formula & symmetry & method & cell volume per atom [A^3/atom] & measured \\
\hline
PbTlPd & F$\bar{4}$3m, no. 216 & DFT-PBEsol & 24.2 & - \\
RuScGe & P$\bar{6}$2m, no. 189 & DFT-r2SCAN & 16.1 & - \\
SnLi$_2$Te$_2$ & P$\bar{3}$m1, no. 164 & r2SCAN+rVV10 & 26.8 & - \\
Li2PtSi & P4/nmm & DFT-r2SCAN & 13.6 & - \\
Bi$_4$Sr$_3$I$_2$ & I4/mmm, no. 139 & r2SCAN+rVV10 & 36.0 & - \\
InBi2Cl & R3m & DFT-r2SCAN & 34.9 & - \\
TiTl$_2$O$_3$ & P2$_1$/m, no. 11 & r2SCAN+rVV10 & 17.9 & - \\
Na$_2$ZnN$_{12}$ & I$\bar{4}$2m, no. 121 & DFT-r2SCAN & 14.3 & - \\
Ir$_2$ScY & Fm$\bar{3}$m, no. 225 & DFT-r2SCAN & 18.3 & - \\
BiRhAc & F$\bar{4}$3m, no. 216 & r2SCAN+rVV10 & 28.5 & - \\
thallium tellurite (Tl$_2$TeO$_3$) & Cm, no. 8 & r2SCAN+rVV10 & 20.8 & Tl2TeO3 (Pban): volume 20.07 Å³/atom (diffraction) \\
Y$_5$Ca$_3$P$_4$ & P4/mmm, no. 123 & DFT-r2SCAN & 29.5 & - \\
lithium peroxide (Li$_2$O$_2$) & C2/m, no. 12 & DFT-r2SCAN & 8.8 & Li2O2 (P63/mmc): volume 8.47 Å³/atom (diffraction) \\
Mg$_7$H$_{12}$F$_2$ & Cm, no. 8 & DFT-r2SCAN & 15.3 & - \\
Ti$_2$CaSrO$_6$ & Cmcm, no. 63 & DFT-r2SCAN & 11.6 & - \\
YBaLiTe$_3$ & Cmcm, no. 63 & DFT-r2SCAN & 32.6 & - \\